Calculated properties

| Formula | Symmetry | Case | Theory | Remark | Calculated band gap [eV] | experiment |
|---|---|---|---|---|---|---|
| Al2B4SbAs5 | Cm, monoclinic | - | HSE06 hybrid DFT | - | 0.0 | - |
| GaBPAs | R3m, rhombohedral | - | GGA-PBEsol | - | 0.0 | - |
| CH7Ga3O | P-1, triclinic | -2.4% biaxial strain in the (010) plane | r²SCAN0 | - | 4.6 | - |
| B3P2As | Pmm2, orthorhombic | - | SCAN0 | - | 2.7 | - |
| Na2ScSbS4 | P2/m, monoclinic | - | HSE06 hybrid DFT | - | 2.2 | - |
| Fe2CoNiB4 | Pm, monoclinic | Pm order | r2SCAN meta-GGA | - | 0.0 | - |
| r-BN | R3m | at 6 GPa | HSE06 hybrid DFT | - | 5.1 | BN (3-layer polytype, R3m) at ambient pressure: optical gap = 5.95 eV (8 K, micro-photoluminescence) |
| TiCr5Ga2 | P-4m2, tetragonal | +1.5% uniaxial strain along [100] | HSE06 hybrid DFT | - | 0.0 | - |
| NpAl3 | Pm-3m, cubic | +3% uniaxial strain along [110] | HSE06 hybrid DFT | not the ground state | 0.0 | - |
| WCu12 | Im-3 | - | optB88-vdW | - | 0.0 | - |
| alpha-quartz SiO2 | P3221, trigonal | - | HSE06 hybrid DFT | - | 7.8 | band gap = 9.0 eV (quartz, approximate) |
| C13H16Ru | P-1, triclinic | - | SCAN+rVV10 | doubtful: the cell isn't fully relaxed | 3.5 | - |
| SbB4P5 | R3m | - | HSE06 hybrid DFT | - | 0.0 | - |
| Ag3GeF7 | R3m, rhombohedral | - | DFT-LDA | - | 0.5 | - |
| LuRbO2 | R-3m, rhombohedral | - | HSE06 hybrid DFT | - | 2.0 | - |
| ordered Ba0.5Ca0.5Te | P4/mmm, tetragonal | - | DFT-LDA | - | 1.2 | - |
| C6H18BGaO | P21/c | at 0.5 GPa | TM | - | 5.6 | - |
| ordered Sc2S0.5Te2.5 | C2/m, monoclinic | - | HSE06 hybrid DFT | - | 0.0 | - |
| Ni3Co3Ga2 | Pmmm | +2.4% biaxial strain in the (001) plane | HSE06 hybrid DFT | doubtful: the cell isn't fully relaxed | 0.0 | - |
| LuZrSbO6 | P312, trigonal | on the lattice of LaZrSbO6 | GGA-PBEsol | - | 2.7 | - |
| Sn2ZrS6 | - | sheet | HSEsol | - | 1.8 | - |
| C3H6N6O5 | P21/c, monoclinic | - | DD-r²SCANH | - | 4.9 | - |
| MgFeIrSn | F-43m | - | r2SCAN meta-GGA | - | 0.0 | - |
| CsOsF6 | R-3m, rhombohedral | -0.5% uniaxial strain along [1-100] | TPSS | - | 1.8 | - |
| ordered AlAs0.2Sb0.8 | I-4, tetragonal | - | HSE06 hybrid DFT | - | 1.8 | - |
| TiAu2Zn | P4/mmm, tetragonal | on the lattice of TiAu2Al | LDA (VWN) | - | 0.0 | - |
| Cr2Ga2S5 | P63/mmc, hexagonal | - | r²SCAN+rVV10 | - | 0.0 | - |
| La6BiSbSe6 | Cm | - | r2SCAN meta-GGA | - | 1.1 | - |
| PbBi2S4 | R-3m | -3% biaxial strain in the (0001) plane | HSE06 hybrid DFT | - | 1.4 | - |
| CO2 | P42/mnm | - | HSE06+D3 | - | 8.3 | - |
| ordered Cs0.5Rb0.5Ag3Te2 | C2/m, monoclinic | -1.6% uniaxial strain along [001] | HSE06 hybrid DFT | - | 2.7 | - |
| Ti3TaCd2C2 | P3m1 | on the lattice of Ti3TaIn2C2 | SCAN | - | 0.0 | - |